At the DFT (r2SCAN) level, PtPd2Ti2 (Cmcm) shows a volume of 15 Å³ per atom.

According to r²SCAN+U, WNpCsO6 (Imma) has a volume of 17 Å³ per atom.

At the r²SCAN+rVV10 level, C22H32S4 (P-1) shows a volume of 9 Å³ per atom. In experiments on it, the volume is 9.39 Å³/atom (293 K, diffraction).

According to DFT (r2SCAN), InAuS (P21/c) has a volume of 23 Å³ per atom.